When AZTS (I-42m) (+1.6% (100) biaxial strain) is calculated with HSE06@PBE, the calculated smallest direct gap is 1.188 eV. We ran r2SCAN0 on BiSbSeTe2 (Cm) (-1% biaxial strain in the (001) plane) and found that its calculated smallest direct gap is 1.112 eV. We ran HSE06@PBE on Ta3SbS10 (Pm) (remark: doubtful: the step to a band edge, which was taken from another method's bands, may not hold here) and found that its calculated smallest direct gap is 0.954 eV. When Li2SrNb2O7 (I4/mmm) (-3% biaxial strain in the (001) plane) is calculated with PBEsol, the calculated smallest direct gap is 1.890 eV. We ran HSE06@PBE on SnSi5C6 (P3m1) and found that its calculated smallest direct gap is 3.563 eV. When BaCaTi2O6 (Fm-3m) is calculated with HSE06, the calculated smallest direct gap is 3.339 eV. When KScF4 (I-4m2) is calculated with HSE03, the calculated smallest direct gap is 8.050 eV. We ran PBEsol on SnMgGe2N4 (Cm) (+2.4% biaxial strain in the (001) plane) and found that its calculated smallest direct gap is 1.732 eV. We ran r2SCAN+D3(BJ) on gamma-GaSe (R3m) (+1% biaxial strain in the (0001) plane) and found that its calculated smallest direct gap is 1.182 eV. Experimentally, unstrained GaSe (R3m) has a band gap of 2.1 eV (Photoluminescence). We ran HSE06@PBE on ordered Sn0.5Si0.5O2 (I-4m2) and found that its calculated smallest direct gap is 4.555 eV. We ran non-SCC DFTB (tight binding) on carbon (Fd-3m) (-1% (111) biaxial strain) and found that its calculated smallest direct gap is 7.668 eV. As measured, unstrained C (diamond, Fd-3m) has a smallest direct gap of 7.02 eV (single crystal, 295 K, type IIb, optical). When HfTiO4 (P-4m2) is calculated with GW (G₀W₀@PBE), the calculated smallest direct gap is 4.018 eV. When Cs2Ga2SO3 (R-3m) is calculated with PW91, the calculated smallest direct gap is 1.918 eV. We ran PBEsol on ordered CsCl0.6Br0.4 (Cmmm) and found that its calculated smallest direct gap is 4.689 eV. We ran PBE on a sheet of HgZnBr4 (on the lattice of HgZnCl4) and found that its calculated smallest direct gap is 2.108 eV. When RuIn3 (P42/mnm) ([110] axis strained uniaxially by -3%) is calculated with HSE06@PBE, the calculated smallest direct gap is 0.881 eV.